Pd2CuIn (P4/mmm, tetragonal) by r²SCAN -> minimum optical phonon frequency ω_min at the Γ point (imaginary modes negative) 110.6 cm⁻¹
AgZnSbO4 (I-4, tetragonal) by GGA-PBEsol -> minimum optical phonon frequency ω_min at the Γ point (imaginary modes negative) 37.18 cm⁻¹
PdAu2Zn2 (R-3m, rhombohedral), -1% (0001) biaxial strain by GGA-PBEsol -> minimum optical phonon frequency ω_min at the Γ point (imaginary modes negative) 100.1 cm⁻¹
wurtzite InP (P63mc) by GGA-PBEsol -> minimum optical phonon frequency ω_min at the Γ point (imaginary modes negative) 52.16 cm⁻¹, average lattice thermal conductivity at 300 K 59.87 W/m·K, basal-plane (⊥ c) lattice thermal conductivity at T = 300 K 60.30 W/m·K, κ_L,c(300 K) 59.01 W/m·K, orientation-averaged phonon thermal conductivity at 300 K for isotopically pure material 60.35 W/m·K [measured: InP (F-43m): thermal conductivity = 68 W/(m K) (300 K, handbook value), thermal conductivity = 0.68 W/(cm K), or 68 W/(m K) (300 K, n-type); InP (zincblende, F-43m): thermal conductivity = 0.7 W/(cm K) (300 K)]